Computed values

GaIn$_{3}$TeSe$_{3}$ [Pm]
functional: PBEsol+D3
remark: doubtful: it includes the strain energy of another functional's geometry
enthalpy of formation: -0.43 eV atom⁻¹

OsTiP [P$\bar{6}$2m], -1% biaxial strain in the (10-10) plane
functional: vdW-DF2
remark: doubtful: the average over energy may be far from the value at the Fermi level itself, and can even change the other way
density of electronic states g(E) within roughly 0.2 eV on either side of the Fermi level: 0.769 states/eV per atom

MoHfCN [R3m]
functional: r2SCAN meta-GGA
enthalpy of formation: -0.92 eV atom⁻¹

VTi$_{3}$O$_{6}$ [R3]
functional: DFT (PBEsol)
largest single-site spin moment (m$_{max}$): 1.577 μ_B

Cu2HgSnS4 [I-4]
functional: r2SCAN meta-GGA
calculated band-gap energy: 0.00 eV
lab value: Cu2HgSnS4 (I-42m): band gap 0.9 eV (powder, diffuse reflectance)

Sn$_{2}$Ti$_{2}$S$_{5}$Se$_{3}$ [Pm]
functional: DFT-LDA
enthalpy of formation: -0.95 eV atom⁻¹

NbTaNa$_{2}$O$_{6}$ [C2/c]
functional: DFT (PBE)
direction-averaged hole mass m$_{h}$ (harmonic mean): 2.463 m₀

anti-K2NiF4-type Bi$_{2}$Ca$_{4}$O, -3% uniaxial strain along [001]
functional: PBE0@PBE
calculated band-gap energy: 2.04 eV